Task: estimate the SCAN result for tetragonal Al3Ag in P4/mmm (keeping the CoAl3 lattice).
Answer: density of electronic states g(E) within roughly 0.2 eV on either side of the Fermi level 0.299 states/eV per atom and average Fermi velocity 10.99 10⁵ m/s

Task: estimate the PBE result for rhombohedral ZnMg5Se6 in R3.
Answer: cell volume per atom 26.4 A^3/atom

Q: What does r2SCAN give for anatase TiO2 in I4_1/amd?
A: The reciprocal of the direction-averaged inverse hole effective mass is 1.462 m₀.
Experimentally, it has a hole mass of 0.8 m_e (anatase).

Task: estimate the PBE result for orthorhombic Zn3MgS4 in Pmm2 ((001) in-plane biaxial strain of +3%, no out-of-plane cell relaxation).
Answer: reciprocal of the direction-averaged inverse hole effective mass 0.472 m₀, strain energy E_s 15.04 meV atom⁻¹ and half-trace of the in-plane stress tensor (compression negative) 3.767 GPa

Q: What does PBE give for orthorhombic PdKCsBr4 in Pmmm?
A: The a-axis lattice constant is 4.663 Å, the lattice constant b is 7.509 Å, the c is 8.082 Å, the volumetric mass density is 3.509 g cm⁻³ and the average nearest-neighbor distance is 2.802 Å.

Q: What does optB88-vdW give for hexagonal Ti2CS in P6_3/mmc?
A: The cell volume per atom is 12.6 A^3/atom.
When Ti2CS (P63/mmc) is measured, the volume is 12.49 Å³/atom (diffraction).

Task: estimate the r2SCAN+rVV10 result for orthorhombic MoWO6 in Pmn2_1 (-1% (010) biaxial strain).
Answer: cell volume per atom 12.2 A^3/atom

Q: What does PBE give for orthorhombic CaLi4B2O6 in Pnnm (+3% (100) biaxial strain)?
A: The strain energy E_s is 6.301 meV atom⁻¹ and the half-trace of the in-plane stress tensor (compression negative) is 3.546 GPa.

Task: estimate the GFN1-xTB (tight binding) result for orthorhombic Ti3HfC2N2 in Pmm2 (ε_[010] = -3%, uniaxial).
Answer: strain energy E_s 10.63 meV atom⁻¹ and uniaxial stress (tension positive) -12.58 GPa

Q: What does r2SCAN give for Ga2AlNAs2 in I-4m2?
A: The reciprocal of the direction-averaged inverse hole effective mass is 0.155 m₀.

Task: estimate the r2SCAN result for orthorhombic BiZnCu6 in Pmm2 (+1% (010) biaxial strain).
Answer: density of electronic states g(E) within roughly 0.2 eV on either side of the Fermi level 0.278 states/eV per atom, strain energy E_s 0.717 meV atom⁻¹ and half-trace of the in-plane stress tensor (compression negative) 0.973 GPa

Q: What does PBEsol give for tetragonal ZrGeSi2O8 in I-4 (+1.5% (001) biaxial strain)?
A: The cell volume per atom is 9.5 A^3/atom.

Q: What does PBE+U give for monoclinic CoCuCsF5 in C2/c?
A: The a-axis lattice constant is 9.735 Å, the lattice constant b is 10.53 Å, the c is 6.734 Å and the interaxial angle β in the conventional cell is 129.6 °.

Q: What does PBE give for a two-dimensional structure of As?
A: The valence band maximum below the vacuum level is 4.62 eV.

Task: estimate the PBE result for hexagonal MoVGe4 in P6_222.
Answer: calculated band gap on the k-point mesh, which may exceed the true gap (0 if below 0.1 eV) 0.00 eV

Task: estimate the LAK result for monoclinic Sn5CuO6 in Cm.
Answer: density of electronic states g(E) within roughly 0.4 eV on either side of the Fermi level 0.241 states/eV per atom

Q: What does PBEsol give for ZrMoSi4 in Cmme?
A: The density of electronic states g(E) within roughly 0.4 eV on either side of the Fermi level is 0.289 states/eV per atom.

Q: What does r2SCAN give for rhombohedral NbTaNa2O6 in R3?
A: The calculated direct band gap is 4.797 eV.

Q: What does PET-OMAD-S+D3(BJ) (machine-learned potential) give for wurtzite MgTe (+4.5% (10-10) biaxial strain)?
A: The cell volume per atom is 33.3 A^3/atom.
Experiment gives unstrained MgTe (P63mc) a volume of 32.42 Å³/atom (diffraction).

Task: estimate the PET-OMat-S (machine-learned potential) result for hexagonal La2CdP2Te in P-6m2.
Answer: formation energy from the elements -1.03 eV atom⁻¹

Task: estimate the PBE result for orthorhombic NiPtCo2Fe2 in Amm2 (-2% (001) biaxial strain).
Answer: maximum first-shell Pt–neighbour separation r_max 3.173 Å and out-of-plane strain normal to (001) 3.570 %

Q: What does PBEsol give for ScRh3B in Pm-3m?
A: The density of electronic states g(E) within roughly 0.2 eV on either side of the Fermi level is 0.639 states/eV per atom.

Q: What does PBE+D3(BJ) give for rhombohedral WS2 (under +2.4% shear between [1-100] and [0001]) (remark: without LO-TO splitting)?
A: The ω_max(Γ) is 433 cm⁻¹.
Measurements on WS2 (P63/mmc) find a highest zone-centre phonon of 438 cm⁻¹ (at 300 K, by infrared reflectance, on a pressed pellet).

Q: What does HSE06@PBE give for cubic Na3PSe4 in I-43m (keeping the Na3SbSe4 lattice)?
A: The calculated energy band gap is 2.25 eV.